Computed values

Crystal  Symmetry  Case  experiment  Theory  Result
filled skutterudite CeFe4P12  Im-3  on the r2SCAN structure  band gap = 0.13 eV (filled skutterudite, single crystal, fit to activated behaviour)  r²SCAN0  calculated energy gap 1.9 eV
Nb3Se5Cl7  P21/m, #11  -  band gap = 1.49 eV (monoclinic, 300 K)  r²SCAN0  calculated minimum vertical gap between the valence and conduction bands 3.19 eV
CdI2-type VCl2  P-3m1  -  -  vdW-DF-cx  mean atomic volume 20 Å3/atom
diaspore (AlO2H)  -  -  -  r²SCANh  calculated minimum vertical gap between the valence and conduction bands 7.56 eV